{"formula": "tetragonal Ba1 In1 Pd1 Zn2", "sg": "No. 107", "xc": "GGA-PBEsol", "volume per atom [Å3/atom]": 23}
{"formula": "B1 ZrN", "case": "(111)-plane biaxial strain: -3%", "measured": "unstrained ZrN (Fm-3m): band gap = 0 eV (a metal, no gap)", "xc": "HSE", "computed band-gap energy [eV]": 0.0}
{"formula": "tetragonal Al2 Nb2 Ru5 Ti1", "sg": "No. 123", "xc": "GGA-PBEsol", "electron-phonon resistivity at 300 K [μΩ cm]": 16}
{"formula": "monoclinic O1 S5 Zn6", "sg": "No. 6", "xc": "r²SCAN", "lowest optical-branch frequency at the BZ center (negative for an imaginary mode) [cm⁻¹]": 60.46}
{"formula": "rhombohedral Hg1 Pb4 S5", "sg": "No. 166", "xc": "r²SCAN", "ΔE_f [eV atom⁻¹]": -0.6}
{"formula": "ZnGaAlS2O2", "sg": "C2", "xc": "PBEsol+D3(BJ)", "remark": "doubtful: it includes the strain energy of another functional's geometry", "excess enthalpy over a mechanical mixture of I-4 ZnGaAlS4 and I-4 ZnGaAlO4 [meV per atom]": 60.53}
{"formula": "orthorhombic Cu1 La2 P1 S5", "sg": "No. 46", "xc": "HISS", "computed band-gap energy [eV]": 3.1}
{"formula": "Hf2TaRu", "sg": "P4/mmm", "xc": "GGA-PBEsol", "volume per atom [Å3/atom]": 18}
{"formula": "rhombohedral Cd5 S2 Se3", "sg": "No. 166", "xc": "optB88-vdW", "remark": "doubtful: it includes the strain energy of another functional's geometry", "ΔE_f [eV atom⁻¹]": -0.6}
{"formula": "cubic Ru1 Zn6", "sg": "No. 225", "xc": "r²SCAN", "electronic DOS in a window of about ±0.2 eV centered on the Fermi energy [states/eV per atom]": 0.382}
{"formula": "tetragonal Ga1 In4 N5", "sg": "No. 82", "measured": "In0.80Ga0.20N (alloy, P63mc): thermal conductivity = 5.1 W/(m K) (film, 302 nm, 295 K, time-domain thermoreflectance), thermal conductivity = 5.3 W/(m K) (film, 723 nm, 295 K, time-domain thermoreflectance)", "xc": "PET-OMat-S (machine-learned potential)", "lowest optical-branch frequency at the BZ center (negative for an imaginary mode) [cm⁻¹]": 119.2, "κ_l,avg (300 K) [W/mK]": 50.47, "in-plane (⊥ c) lattice thermal conductivity at 300 K [W/mK]": 50.69, "c-axis component of the lattice thermal conductivity tensor at 300 K [W/mK]": 50.03, "isotropic average of the lattice thermal conductivity tensor at 300 K in the absence of isotopic disorder [W/mK]": 51.17}
{"formula": "rhombohedral Ir1 O2 Pd1", "sg": "No. 166", "xc": "GGA-PBEsol", "electronic DOS in a window of about ±0.2 eV centered on the Fermi energy [states/eV per atom]": 0.286, "average Fermi velocity [10⁵ m/s]": 3.238, "Hill shear modulus [GPa]": 50.00, "Young's modulus (Voigt–Reuss–Hill average) [GPa]": 139.0, "second-order elastic constant C11 [GPa]": 262.6, "second-order elastic constant C12 [GPa]": 145.8}
{"formula": "tetragonal Hg1 K2 Se4 Sn1", "sg": "No. 121", "case": "external pressure of 2 GPa", "measured": "Hg1 K2 Se4 Sn1 (tetragonal) at ambient pressure: density = 5.237 g/cm³ (203 K, X-ray density); Hg1 K2 Se4 Sn1 (I-42m) at ambient pressure: a = 8.068, c = 6.95 Å (diffraction)", "xc": "r²SCAN", "unit-cell edge length a [angstrom]": 7.892, "lattice parameter c [angstrom]": 6.934, "calculated density [g/cm³]": 5.486, "mean nearest-neighbour distance [angstrom]": 2.760, "shortest Se nearest-neighbour distance [angstrom]": 2.545, "longest Se bond length in the first coordination shell [angstrom]": 2.711}
{"formula": "tetragonal C1 Hf1 N1 V1", "sg": "No. 129", "xc": "r²SCAN", "ΔE_f [eV atom⁻¹]": -1.2}
{"formula": "GaAl4N5", "sg": "Immm", "case": "at 9 GPa", "xc": "r²SCAN", "computed band-gap energy [eV]": 4.1}
{"formula": "orthorhombic Cd1 S2 Te1 Zn2", "sg": "No. 44", "xc": "HSE", "computed direct gap E_g,dir [eV]": 1.616}
{"formula": "trigonal F6 Hg1 In1 Mo1", "sg": "No. 149", "xc": "r²SCAN", "remark": "doubtful: two programs disagree under PBEsol", "lowest optical-branch frequency at the BZ center (negative for an imaginary mode) [cm⁻¹]": -209.2}
{"formula": "monoclinic Al7 In5 Ru4", "sg": "No. 8", "xc": "r2SCAN+D3(BJ)-ATM", "volume per atom [Å3/atom]": 19}
{"formula": "fct FePt", "case": "using the RuPt cell parameters", "xc": "r²SCAN", "lowest optical-branch frequency at the BZ center (negative for an imaginary mode) [cm⁻¹]": 140.7}
{"formula": "trigonal In1 N2 Sc1", "sg": "No. 164", "xc": "GGA-PBEsol", "remark": "doubtful", "static dielectric constant ε_0": 43}
{"formula": "tetragonal Ga2 V2 Y1", "sg": "No. 139", "case": "external pressure of 5 GPa", "xc": "HSE", "lowest optical-branch frequency at the BZ center (negative for an imaginary mode) [cm⁻¹]": 148.6}
{"formula": "orthorhombic Al1 Ga1 Ge2 Sr2 Zn4", "sg": "No. 38", "xc": "HSEsol", "computed band-gap energy [eV]": 0.0}
{"formula": "tetragonal Al3 Co4 Ti1", "sg": "No. 139", "xc": "r²SCAN", "volume per atom [Å3/atom]": 12}
{"formula": "cubic Al1 Ir2 Ti1", "sg": "No. 225", "xc": "RPA@r2SCAN", "remark": "doubtful: it includes the strain energy of another functional's geometry", "ΔE_f [eV atom⁻¹]": -0.9}
{"formula": "rhombohedral Al1 Bi3 Te6", "sg": "No. 160", "xc": "r2SCAN+D3(BJ)", "computed band-gap energy [eV]": 0.2}
{"formula": "trigonal Au1 Pd2 Sn2", "sg": "No. 156", "xc": "r2SCAN-L", "ΔE_f [eV atom⁻¹]": -0.3}
{"formula": "tetragonal Ba1 F1 Na1 S1", "sg": "No. 129", "xc": "r²SCAN", "electron effective mass m* [m_0]": 0.41}
{"formula": "rhombohedral S2 Sb2 Se1", "sg": "No. 166", "case": "(0001)-plane biaxial strain: -2.25%", "xc": "r2SCAN+rVV10", "half-trace of the in-plane stress tensor (compression negative) [GPa]": -2.606}
{"formula": "NaMoTl2F6", "sg": "Fm-3m", "xc": "PBEsol+DMFT", "largest paramagnetic-state d-shell local moment at long times [μ_B]": 2.857, "max. instantaneous d moment [μ_B]": 2.954}
{"formula": "WTi2MoC4", "sg": "R3m", "xc": "MACE-MPA-0 (machine-learned potential)", "volume per atom [Å3/atom]": 10}
{"formula": "monoclinic Al1 Na1 O8 Se2", "sg": "No. 12", "xc": "SevenNet-0 (machine-learned potential)", "bulk modulus B [GPa]": 34}
{"formula": "cubic C1 Hf3 N3 Zr1", "sg": "No. 221", "case": "(110)-plane biaxial strain: +0.8%", "xc": "GGA-PBEsol", "lowest optical-branch frequency at the BZ center (negative for an imaginary mode) [cm⁻¹]": 148.4}